PBE gives TiSi2O6 [C222] (-2% biaxial strain in the (001) plane) a length of lattice vector a of 5.075 angstrom, a cell length b of 9.303 angstrom, a unit-cell parameter c of 5.999 angstrom, a crystallographic density Dx of 2.345 g/cm^3, an average nearest-neighbor distance of 1.645 angstrom and a shortest Ti–neighbor distance in the first coordination shell of 1.809 angstrom.
PBE+D3(BJ) predicts that CuBiAsCl [R3m, No. 160] has a length of lattice vector a of 3.892 angstrom, a unit-cell parameter c of 24.37 angstrom, a crystallographic density Dx of 5.965 g/cm^3, an average nearest-neighbor distance of 2.448 angstrom, a shortest As–neighbor distance in the first coordination shell of 2.343 angstrom and a longest As–neighbour distance in the first coordination sphere of 2.343 angstrom.
PBEsol predicts that FeB [Pnma, No. 62] (ferromagnetic) has a length of lattice vector a of 5.315 angstrom, a cell length b of 2.941 angstrom, a unit-cell parameter c of 3.958 angstrom, a crystallographic density Dx of 7.157 g/cm^3 and an average nearest-neighbor distance of 1.955 angstrom. Measurements on FeB (Pnma) find a = 5.51, b = 2.95, c = 4.06 Å (powder, room-temperature XRD, on the paper's own axes) and a density of 6.75 g/cm³.
PBE+D3(BJ) predicts that ordered Hf₀.₅Zr₀.₅S₂ [P-3m1, No. 164] (biaxially strained by +1.6% in the (0001) plane) has a length of lattice vector a of 3.675 angstrom, a unit-cell parameter c of 11.39 angstrom, a crystallographic density Dx of 4.962 g/cm^3, an average nearest-neighbor distance of 2.560 angstrom, a shortest Hf–neighbor distance in the first coordination shell of 2.556 angstrom and a longest Hf–neighbour distance in the first coordination sphere of 2.556 angstrom.
r2SCAN predicts that RuSn₂ [I4/mcm, No. 140] has a length of lattice vector a of 6.386 angstrom, a unit-cell parameter c of 5.775 angstrom, a crystallographic density Dx of 9.545 g/cm^3, an average nearest-neighbor distance of 2.793 angstrom, a shortest Ru–neighbor distance in the first coordination shell of 2.793 angstrom and a longest Ru–neighbour distance in the first coordination sphere of 2.888 angstrom. As measured, RuSn2 (I4/mcm) has a = 6.389, c = 5.693 Å (diffraction).
PBEsol gives V₃B₄ [Immm, No. 71] a length of lattice vector a of 2.965 angstrom, a cell length b of 3.015 angstrom, a unit-cell parameter c of 13.14 angstrom, a crystallographic density Dx of 5.541 g/cm^3, an average nearest-neighbor distance of 1.949 angstrom and a shortest B–neighbor distance in the first coordination shell of 1.725 angstrom. Experiment gives V3B4 (Immm) a = 2.982, b = 3.06, c = 13.225 Å (295 K, diffraction, on the paper's own axes) and a density of 5.44 g/cm³ (D7b, Mn3B4 type, X-ray density).
PBEsol gives λ-MnO₂ (ISPIN = 1) a length of lattice vector a of 7.899 angstrom, a crystallographic density Dx of 4.686 g/cm^3 and an average nearest-neighbor distance of 1.869 angstrom. Experimentally, MnO2 (pyrolusite, P42/mnm) has a density of 5.233 g/cm³ (298 K, X-ray cell volume). Experimentally, MnO2 (λ (spinel), Fd-3m) has a = 8.04 Å.
LDA gives TaSi [P63/mmc] (at 1.5 GPa) a length of lattice vector a of 4.320 angstrom, a unit-cell parameter c of 4.912 angstrom, a crystallographic density Dx of 8.745 g/cm^3, an average nearest-neighbor distance of 2.456 angstrom, a shortest Si–neighbor distance in the first coordination shell of 2.456 angstrom and a longest Si–neighbour distance in the first coordination sphere of 2.494 angstrom.
r2SCAN gives HfSiO₄ [Ima2, No. 46] (at 3 GPa) a length of lattice vector a of 5.588 angstrom, a cell length b of 10.22 angstrom, a unit-cell parameter c of 7.771 angstrom, a crystallographic density Dx of 4.048 g/cm^3, an average nearest-neighbor distance of 1.712 angstrom and a Hf-site bond length averaged over the 4 nearest neighbours of 1.915 angstrom. As measured, HfSiO4 (tetragonal, I41/amd) at ambient pressure has a density of 7 g/cm³ (298 K).
PBE gives AuGaTe₂ [P4/nmm, No. 129] (biaxially strained by +3% in the (001) plane) a length of lattice vector a of 4.261 angstrom, a unit-cell parameter c of 11.47 angstrom, a crystallographic density Dx of 8.323 g/cm^3, an average nearest-neighbor distance of 2.856 angstrom, a shortest Ga–neighbor distance in the first coordination shell of 2.859 angstrom and a longest Ga–neighbour distance in the first coordination sphere of 3.013 angstrom.
PBEsol predicts that ordered W₀.₇₅Mo₀.₂₅O₃ [P4mm, No. 99] (at 12 GPa) has a length of lattice vector a of 7.375 angstrom, a unit-cell parameter c of 3.841 angstrom, a crystallographic density Dx of 6.673 g/cm^3, a longest Mo–neighbour distance in the first coordination sphere of 1.860 angstrom and a volume change of -6.076 %.
PBE+D3(BJ) gives ordered In₀.₇₅Ga₀.₂₅Se [P3m1, No. 156] (-2.4% uniaxial deformation along [1-100]) a length of lattice vector a of 3.898 angstrom, a unit-cell parameter c of 16.67 angstrom, a crystallographic density Dx of 5.440 g/cm^3, an average nearest-neighbor distance of 2.601 angstrom, a shortest In–neighbor distance in the first coordination shell of 2.625 angstrom and a longest In–neighbour distance in the first coordination sphere of 2.787 angstrom.
PBE gives InCu₃O₂ [P2, No. 3] (+1.2% uniaxial deformation along [100]) a length of lattice vector a of 4.706 angstrom, a cell length b of 4.373 angstrom, a unit-cell parameter c of 9.625 angstrom, a crystallographic density Dx of 5.779 g/cm^3, an average nearest-neighbor distance of 1.942 angstrom and a shortest In–neighbor distance in the first coordination shell of 2.412 angstrom.
PBEsol gives NiCuAl₂ [P4/mmm, No. 123] a length of lattice vector a of 2.885 angstrom, a unit-cell parameter c of 5.887 angstrom, a crystallographic density Dx of 5.973 g/cm^3, an average nearest-neighbor distance of 2.497 angstrom, a shortest Cu–neighbor distance in the first coordination shell of 2.554 angstrom and a longest Cu–neighbour distance in the first coordination sphere of 2.944 angstrom.
PBEsol gives InBPAs [P3m1, No. 156] a length of lattice vector a of 3.712 angstrom, a unit-cell parameter c of 6.393 angstrom, a crystallographic density Dx of 5.040 g/cm^3 and an average nearest-neighbor distance of 2.148 angstrom.
PBEsol gives PbSbAsO₆ [P-31c, No. 163] (biaxially strained by -1.2% in the (0001) plane) a length of lattice vector a of 5.077 angstrom, a unit-cell parameter c of 10.95 angstrom, a crystallographic density Dx of 6.793 g/cm^3, an average nearest-neighbor distance of 1.948 angstrom, a shortest Sb–neighbor distance in the first coordination shell of 1.993 angstrom and a longest Sb–neighbour distance in the first coordination sphere of 1.993 angstrom.
PBE gives V₄Ru₁₁Ge₅ [R-3m, No. 166] a length of lattice vector a of 4.254 angstrom and a unit-cell parameter c of 52.88 angstrom.
PBE predicts that NaCaAsO₄ [Pnma, No. 62] (biaxially strained by +1.5% in the (001) plane) has a length of lattice vector a of 11.78 angstrom, a cell length b of 6.828 angstrom, a unit-cell parameter c of 5.245 angstrom, a crystallographic density Dx of 3.180 g/cm^3, an average nearest-neighbor distance of 1.908 angstrom and a shortest O–neighbor distance in the first coordination shell of 1.702 angstrom. In experiments on NaCaAsO4 (Pnma), a = 11.486, b = 6.662, c = 5.241 Å (173 K, diffraction, on the paper's own axes).
PBE+D3(BJ) predicts that ordered Sn₀.₅Ge₀.₅Se₂ [C2/m, No. 12] (C2/m ordering) has a length of lattice vector a of 13.45 angstrom, a cell length b of 3.734 angstrom, a unit-cell parameter c of 6.473 angstrom, a crystallographic density Dx of 5.881 g/cm^3 and an average nearest-neighbor distance of 2.613 angstrom.
PBE predicts that γ-Ge₃N₄ [Fd-3m, No. 227] has a length of lattice vector a of 8.314 angstrom, a crystallographic density Dx of 6.333 g/cm^3 and an average nearest-neighbor distance of 1.945 angstrom. When Ge3N4 (Fd-3m) is measured, a = 8.213 Å (γ, spinel) and the density is 6.57 g/cm³ (γ, spinel).
PBE predicts that LiCo₆P₄ [P-6m2, No. 187] has a length of lattice vector a of 6.535 angstrom, a unit-cell parameter c of 3.330 angstrom, a crystallographic density Dx of 6.532 g/cm^3, an average nearest-neighbor distance of 2.259 angstrom, a shortest P–neighbor distance in the first coordination shell of 2.176 angstrom and a longest P–neighbour distance in the first coordination sphere of 2.309 angstrom.
PBE gives TiSi [Cmmm, No. 65] (biaxially strained by +4.5% in the (001) plane) a length of lattice vector a of 3.807 angstrom, a cell length b of 4.418 angstrom, a unit-cell parameter c of 3.659 angstrom, a crystallographic density Dx of 4.099 g/cm^3, an average nearest-neighbor distance of 2.640 angstrom and a shortest Ti–neighbor distance in the first coordination shell of 2.640 angstrom. Experimentally, unstrained TiSi (Pnma) has a density of 4.21 g/cm³ (X-ray).
rev-vdW-DF2 predicts that SnZrWSe₆ [P3m1, No. 156] has a length of lattice vector a of 3.673 angstrom, a unit-cell parameter c of 18.44 angstrom, a crystallographic density Dx of 6.685 g/cm^3, an average nearest-neighbor distance of 2.652 angstrom, a shortest Zr–neighbor distance in the first coordination shell of 2.672 angstrom and a longest Zr–neighbour distance in the first coordination sphere of 2.677 angstrom.
r2SCAN gives VNbO₄ [Cmmm, No. 65] (at 10 GPa) a length of lattice vector a of 6.485 angstrom, a cell length b of 6.558 angstrom, a unit-cell parameter c of 2.985 angstrom, a crystallographic density Dx of 5.438 g/cm^3, an average nearest-neighbor distance of 1.966 angstrom and a V-site bond length averaged over the 6 nearest neighbours of 1.972 angstrom.
PBEsol gives ilmenite-type MgGeO₃ (at 3 GPa) a length of lattice vector a of 4.939 angstrom, a unit-cell parameter c of 13.66 angstrom, a crystallographic density Dx of 5.004 g/cm^3, an average nearest-neighbor distance of 1.893 angstrom, a shortest Ge–neighbor distance in the first coordination shell of 1.864 angstrom and a longest Ge–neighbour distance in the first coordination sphere of 1.953 angstrom. Measurements on MgGeO3 (ilmenite, R-3) at ambient pressure find a = 4.932, c = 13.723 Å (40 K, X-ray powder diffraction) and a density of 4.97 g/cm³.
PBEsol predicts that Y₅Ni₂Bi [I4/mcm, No. 140] has a length of lattice vector a of 7.599 angstrom, a unit-cell parameter c of 13.34 angstrom, a crystallographic density Dx of 6.647 g/cm^3, an average nearest-neighbor distance of 2.897 angstrom, a shortest Ni–neighbor distance in the first coordination shell of 2.808 angstrom and a longest Ni–neighbour distance in the first coordination sphere of 2.977 angstrom.
PBEsol gives BaNi₂AsSb [I4mm, No. 107] a length of lattice vector a of 4.267 angstrom, a unit-cell parameter c of 11.49 angstrom, a crystallographic density Dx of 7.164 g/cm^3, an average nearest-neighbor distance of 2.593 angstrom, a shortest Ni–neighbor distance in the first coordination shell of 2.346 angstrom and a longest Ni–neighbour distance in the first coordination sphere of 2.500 angstrom.
PBE gives NbSiC₂ [P6₃mc, No. 186] (-2.4% uniaxial deformation along [11-20]) a length of lattice vector a of 3.217 angstrom, a unit-cell parameter c of 11.12 angstrom, a crystallographic density Dx of 4.904 g/cm^3, an average nearest-neighbor distance of 1.954 angstrom, a shortest Si–neighbor distance in the first coordination shell of 1.906 angstrom and a longest Si–neighbour distance in the first coordination sphere of 1.958 angstrom.
PBE predicts that CdSnO₃ [C2/m, No. 12] (biaxially strained by -3% in the (010) plane) has a length of lattice vector a of 13.55 angstrom, a cell length b of 3.407 angstrom, a unit-cell parameter c of 6.303 angstrom, a crystallographic density Dx of 6.611 g/cm^3, an average nearest-neighbor distance of 2.051 angstrom and a shortest Cd–neighbor distance in the first coordination shell of 2.138 angstrom. Measurements on unstrained CdSnO3 (perovskite type, Pnma) find a density of 7.615 g/cm³ (X-ray cell volume).
PBEsol predicts that Ta₂W₃ [Fmmm, No. 69] has a length of lattice vector a of 3.180 angstrom, a cell length b of 4.558 angstrom, a unit-cell parameter c of 22.61 angstrom, a crystallographic density Dx of 18.51 g/cm^3, an average nearest-neighbor distance of 2.733 angstrom and a shortest Ta–neighbor distance in the first coordination shell of 2.774 angstrom.
r2SCAN gives SrPbTi₂O₆ [P4/mmm, No. 123] (biaxially strained by -3% in the (001) plane) a length of lattice vector a of 3.808 angstrom, a unit-cell parameter c of 8.042 angstrom, a crystallographic density Dx of 6.929 g/cm^3, an average nearest-neighbor distance of 2.083 angstrom, a shortest Pb–neighbor distance in the first coordination shell of 2.692 angstrom and a longest Pb–neighbour distance in the first coordination sphere of 2.801 angstrom.
r2SCAN predicts that CuCdGaO₃ [P3m1, No. 156] (at 8 GPa) has a length of lattice vector a of 3.018 angstrom, a unit-cell parameter c of 8.074 angstrom, a crystallographic density Dx of 7.654 g/cm^3 and an average nearest-neighbor distance of 2.077 angstrom.